We ran PET-OMat-S (machine-learned potential) on Co₂Cu in P2/m, #10 and found that its min. optical phonon freq. at Γ (imag. as negative) is 104.1 cm^-1. When a neutral Ge vacancy in Ge in I41/amd (under +0.5% of biaxial strain in the (001) plane, 32-atom cell) is calculated with DFT-PBEsol, the density of states within about 0.4 eV of the Fermi energy is 0.232 states/eV per atom. We ran HSE06@PBE on the (001) surface of anatase-type ZrO2 in I41/amd (5.3 Å film) and found that its calculated direct band gap is 5.740 eV. In experiments on bulk ZrO2 (monoclinic, P21/c), the smallest direct gap is 5.3 eV (electron energy loss spectroscopy). When the (11-20) surface of KO3Br in R3m (8.9 Å film) is calculated with WC, the calculated band gap is 4.13 eV. We ran DFT-PBEsol on the FeNiB₂ (010) surface in Amm2, #38 (5.7 Å slab) and found that its mean NN distance is 1.906 angstrom, its distance between the top and bottom atomic planes of the slab is 4.170 angstrom and its minimum nearest-neighbour distance is 1.752 angstrom. When neutral C on the N site in ZrTaCN in P3m1, #156 (periodic cell with 36 atoms) is calculated with DFT-PBE, the density of states within about 0.4 eV of the Fermi energy is 0.229 states/eV per atom. We ran SevenNet-0 (machine-learned potential) on Ag₂Cu₃Al₅ in C2/m, #12 and found that its formation enthalpy is -0.15 eV/atom. We ran DFT-PBEsol on RhPt in R3̄m, #166 and found that its formation enthalpy is 0.00 eV/atom. We ran PBE+D3(BJ) on BiSbNb₂Cl₁₆ in C2, #5 and found that its volumetric mass density is 3.154 g/cm3, its mean NN distance is 2.384 angstrom, its lattice parameter a is 12.42 angstrom, its b-axis length is 15.01 angstrom, its unit-cell parameter c is 7.338 angstrom and its conventional unit cell angle β is 123.5 deg. When the (110) surface of diamond cubic Si in Fd-3m (11.5 Å film, hydrogen-capped) is calculated with HSE06@PBE, the calculated direct band gap is 1.590 eV. Experimentally, bulk Si (crystalline silicon, Fd-3m) has a smallest direct gap of 3.35 eV (E0' transition). When a sheet of monoclinic InSe in C2/m (4 layers) is calculated with PBE+D3(BJ), the electron affinity (EA) is 4.19 eV. In the lab, InSe (layered, R3m) shows an electron affinity of 4.45 eV (few layers). When a neutral vacant O site (site 1 of 6) in Ta₃NbO₁₀ in Amm2, #38 (periodic cell with 28 atoms) is calculated with DFT-PBE, the avg. 1NN radial relaxation around the defect (+ outward, − inward) is -0.164 angstrom and the largest displacement of a host atom is 0.191 angstrom.